* La<sub>4</sub>Y<sub>2</sub>Sb<sub>3</sub>P in No. 38: vdW-DF-cx DOS near E<sub>F</sub> (about ±0.4 eV) 0.865 states/eV per atom
* HfPt2S2Se4 in C2/m, sheet, 2 layers: rVV10 cleaving energy 0.43 J m-2
* ZnOsF<sub>6</sub> in No. 148, Ta incorporated on the Os sublattice (Ta<sub>Os</sub>), 1-in-4 replacement: HSE06 DOS near E<sub>F</sub> (about ±0.4 eV) 0.127 states/eV per atom, spin polarization ratio near the Fermi energy -99.86 %, net magnetic moment of the simulation cell (spin only) 5 μ_B, largest atomic spin magnetic moment 1.038 μ_B
* nickel(II) dicyanamide (NiC<sub>4</sub>N<sub>6</sub>) in No. 136, Sb incorporated on the Ni sublattice (Sb<sub>Ni</sub>), 1-in-4 replacement: PBEsol+DMFT maximum dynamically screened moment of a d shell in the paramagnetic state 1.823 μ_B, highest instantaneous on-site magnetic moment of the d electrons 1.891 μ_B
* LaPd<sub>7</sub>As<sub>2</sub> in No. 139, (1 0 0) surface, 6.2 Å thick film: r2SCAN DOS near E<sub>F</sub> (about ±0.2 eV) 0.446 states/eV per atom
* A15 niobium stannide in No. 223: r2SCAN+rVV10 atomic volume 18.5 Å³/atom [measured: volume 18.49 Å³/atom (diffraction)]
* PtSi<sub>4</sub>P<sub>4</sub> in No. 1, As incorporated on the P sublattice (As<sub>P</sub>) (site 3 of 4), dopant: As, 12.5%: r2SCAN lattice parameter a 5.117 Å, unit-cell parameter b 5.986 Å, lattice parameter c 6.171 Å, ⟨d⟩ from the doped site to its 4 NNs 2.422 Å, relative variation of the volume per atom 1.577 %
* Na2Ba2UO2S4 in P-1: PBEsol lattice parameter a 6.322 Å, unit-cell parameter b 6.692 Å, lattice parameter c 6.739 Å
* Ti2IrRhCo2Al2 in P-4m2, Nb substituting for Ti, 1 in 8: r2SCAN DOS near E<sub>F</sub> (about ±0.4 eV) 0.320 states/eV per atom, spin polarization ratio near the Fermi energy 96.52 %, net magnetic moment of the simulation cell (spin only) 9 μ_B, largest atomic spin magnetic moment 1.354 μ_B
* Zn<sub>5</sub>S<sub>2</sub>Te<sub>3</sub> in No. 119, (1 0 0) surface, 8.2 Å thick film: HSE12s theoretical minimum vertical band gap 2.446 eV
* Lu<sub>2</sub>SnGeO<sub>7</sub> in No. 74: MACE-MPA-0 (machine-learned potential) arithmetic mean of the Voigt and Reuss shear moduli 108.0 GPa, Hill-averaged Young's modulus 275.3 GPa, max. Γ phonon freq. (computed cell) 738.0 1/cm, energy relative to the composition-weighted average of Lu<sub>2</sub>Sn<sub>2</sub>O<sub>7</sub> and Lu<sub>2</sub>Ge<sub>2</sub>O<sub>7</sub> in their Fd-3m forms 3.471 meV per atom, VRH Poisson's ratio 0.275, longitudinal acoustic velocity (polycrystalline average) 6.445 km/s
* Sc<sub>4</sub>TiIr<sub>5</sub> in No. 123: r2SCAN DOS near E<sub>F</sub> (about ±0.4 eV) 0.424 states/eV per atom
* ScAu<sub>2</sub>AgGa<sub>2</sub> in No. 164, Zr incorporated on the Sc sublattice (Zr<sub>Sc</sub>), 1-in-6 replacement: r2SCAN DOS near E<sub>F</sub> (about ±0.4 eV) 0.436 states/eV per atom
* ZrTiPd<sub>2</sub>, (110)-oriented slab, ~13 Å thick, indexed on the ordered crystal's axes, outermost Pd replaced by Zn: r2SCAN net magnetization 0.29 μB per atom
* BaAg<sub>2</sub>Zn<sub>2</sub> in No. 139: HSE06 DOS near E<sub>F</sub> (about ±0.2 eV) 0.399 states/eV per atom
* Sr3Cu2O5 in Immm, (010) surface, 3.9 Å film: PBEsol+DMFT maximum dynamically screened moment of a d shell in the paramagnetic state 0.803 μ_B, highest instantaneous on-site magnetic moment of the d electrons 0.928 μ_B
* Cd3ZnS3Se in Amm2, Hg substituting for Cd (next to 2 S and 2 Se), 1 in 12: HSE06 theoretical maximum gap around the Fermi energy 1.680 eV, theoretical highest occupied to lowest unoccupied eigenvalue gap 1.680 eV
* LaIr<sub>2</sub>Ge<sub>2</sub> in No. 129, neutral vacancy on the Ge sublattice (V<sub>Ge</sub>) (5-fold site), supercell size: 30 atoms: LDA DOS near E<sub>F</sub> (about ±0.4 eV) 0.558 states/eV per atom
* ZrTi<sub>4</sub>NbN<sub>6</sub> in No. 156, neutral interstitial O (O<sub>i</sub>), supercell size: 48 atoms: r2SCAN maximum host-atom displacement 0.261 Å
* Ru3Co2Cu in Amm2: PBEsol+DMFT theoretical energy band gap 0.00 eV
* BaTiS<sub>4</sub> in No. 15: r2SCAN+D3(BJ) heat of formation -1.60 eV/atom
* Nb<sub>2</sub>CuSi<sub>2</sub> in No. 71: PBEsol heat of formation -0.58 eV/atom
* Ru<sub>2</sub>InSn in No. 123, neutral Ru-on-In antisite defect (Ru<sub>In</sub>), supercell size: 32 atoms, reference: pure elements: r2SCAN E<sub>form</sub> 1.96 eV
* AgInSTe in Cc: r2SCAN heat of formation -0.46 eV/atom